GGA-PBEsol run on monoclinic Cd₅ZnSeS₃Te₂ (Cm) finished: average volume per atom = 27.2 A^3/atom
HSE06+BSE run on trigonal ScGa₂AlN₄ (P3m1), -1.5% isotropic strain within the (0001) plane finished: RI at 589 nm (incl. excitons) = 2.443
GGA-PBEsol run on monoclinic CsKAs₂O₄ (C2), in the unit cell of CsKSb₂O₄ finished: lowest zone-centre optic mode frequency (negative when imaginary) = -132.3 cm-1, mean electronic dielectric constant ε∞ = 3.199, mean long-wavelength refractive index = 1.788
vdW-DF-cx run on cubic Ca₂AgSi (Fm-3m) finished: formation energy = -0.41 eV atom⁻¹
PET-OMat-S (machine-learned potential) run on trigonal SrMg₂N₂ (P-3m1), +0.75% [1-100] uniaxial strain finished: average volume per atom = 14.8 A^3/atom
HSE run on trigonal NiCuAs₂ (P-3m1) finished: lowest zone-centre optic mode frequency (negative when imaginary) = 94.86 cm-1
PET-OMat-S (machine-learned potential) run on tetragonal MgZnSe₂ (P-4m2), +2.25% isotropic strain within the (001) plane finished: average volume per atom = 25.7 A^3/atom
GGA-PBEsol run on rhombohedral InGa₂B₂Bi₅ (R3m) finished: average volume per atom = 28.1 A^3/atom
LAK run on orthorhombic CaCu₂GeS₄ (I222) (remark: doubtful: it includes the strain energy of another functional's geometry) finished: formation energy = -0.93 eV atom⁻¹
r²SCAN run on monoclinic NaRbBi₂O₄ (C2) finished: lowest zone-centre optic mode frequency (negative when imaginary) = 61.51 cm-1, mean electronic dielectric constant ε∞ = 3.686, mean long-wavelength refractive index = 1.920
GGA-PBEsol run on orthorhombic InS finished: formation energy = -0.54 eV atom⁻¹ [experiment: formation enthalpy -138.1 kJ/mol, or -0.7157 eV/atom (298.15 K)]
GGA-PBEsol run on monoclinic Cs₃RbLi₂P₂ (Pm) (remark: without LO-TO splitting) finished: highest phonon wavenumber at q = 0 (without LO–TO splitting) = 501 cm-1
DFT-LDA run on monoclinic K₂PdO₃ (C2/m) finished: average volume per atom = 13.3 A^3/atom
r²SCAN run on rhombohedral Cd₂Zn₃Se₂Te₃ (R3m) finished: formation energy = -0.63 eV atom⁻¹
GGA-PBEsol run on tetragonal BaAg₂Br₈ (I422), +2% [110] uniaxial strain finished: E(ε) − E(0) = 0.891 meV/atom, uniaxial normal stress (compression negative) = 0.455 GPa
SCAN run on cubic Mg₄Sc₃Ag (Im-3m) (remark: doubtful: it includes the strain energy of another functional's geometry) finished: formation energy = -0.05 eV atom⁻¹
GGA-PBEsol run on tetragonal CoPd₂Ni (P4/mmm) finished: lowest zone-centre optic mode frequency (negative when imaginary) = 141.1 cm-1
HSE run on cubic Rb₂ZnF₆ (Fm-3m) finished: formation energy = -1.87 eV atom⁻¹
HSE12s run on tetragonal LiIn₃Mn₄Sn₄ (I4mm) finished: net spin moment = 1.44 μB/atom
r²SCAN run on orthorhombic Al₂PSbO₈ (Cmmm) finished: lowest zone-centre optic mode frequency (negative when imaginary) = 180.2 cm-1
HISS run on orthorhombic RbInSe (Cmcm) finished: theoretical VBM–CBM gap = 0.56 eV
DFT-LDA run on orthorhombic Ga₂O₃ (Pbcn), -1% [001] uniaxial strain finished: theoretical lowest direct bandgap = 2.766 eV [experiment: unstrained Ga2O3 (β, C2/m): smallest direct gap 4.9 eV (ARPES)]
Tersoff (force field) run on rhombohedral ZnO (R3m), +4.5% [0001] uniaxial strain finished: average volume per atom = 12.0 A^3/atom [experiment: unstrained ZnO (P63mc): volume 11.90 Å³/atom (293 K, diffraction)]
HSE run on W4Ru (I4/m) finished: theoretical VBM–CBM gap = 0.00 eV
HSE run on rhombohedral LaNi₂Ga (R-3m) (remark: without LO-TO splitting) finished: highest phonon wavenumber at q = 0 (without LO–TO splitting) = 232 cm-1
PBEsol+D3 run on monoclinic MgOF (C2/m) finished: formation energy = -2.61 eV atom⁻¹
HSE run on CdGa2Se4 (P-42m) (remark: without LO-TO splitting) finished: highest phonon wavenumber at q = 0 (without LO–TO splitting) = 272 cm-1 [experiment: CdGa2Se4 (I-4): highest zone-centre phonon 257 cm⁻¹ (single crystal, room-temperature Raman)]
GGA-PBEsol run on orthorhombic Al₃As₂Sb (Imm2), +4.5% isotropic strain within the (010) plane (remark: without LO-TO splitting) finished: highest phonon wavenumber at q = 0 (without LO–TO splitting) = 329 cm-1
HSE run on chalcopyrite ZnGeAs₂, +1.2% isotropic strain within the (110) plane finished: theoretical lowest direct bandgap = 0.872 eV, E(ε) − E(0) = 3.018 meV/atom, mean biaxial stress (tension positive) = 1.745 GPa [experiment: unstrained ZnGeAs2 (chalcopyrite, I-42d): band gap 1.16 eV]
GGA-PBEsol run on tetragonal BaRhGeSi₂ (I4mm) finished: ρλ figure of merit for basal-plane transport = 20.32 10⁻¹⁶ Ω m², product of resistivity and electron mean free path along the c direction = 17.75 10⁻¹⁶ Ω m², isotropic Poisson ratio (VRH) = 0.285, longitudinal sound velocity vl (polycrystalline) = 5.044 km s⁻¹, speed of sound (shear waves, polycrystal) = 2.767 km s⁻¹, Debye temperature (elastic) = 341.7 K
r²SCAN run on triclinic YSc₅WO₁₂ (P1), -1% isotropic strain within the (001) plane finished: E(ε) − E(0) = 2.223 meV/atom, mean biaxial stress (tension positive) = -3.081 GPa
GGA-PBEsol run on monoclinic NaIn₂GaBr₄ (P2/m) finished: hole effective mass (harmonic mean over directions) = 0.235 m_e, arithmetic mean of the Voigt and Reuss shear moduli = 7.71 GPa, E_Hill = 20.67 GPa, isotropic Poisson ratio (VRH) = 0.340, longitudinal sound velocity vl (polycrystalline) = 2.713 km s⁻¹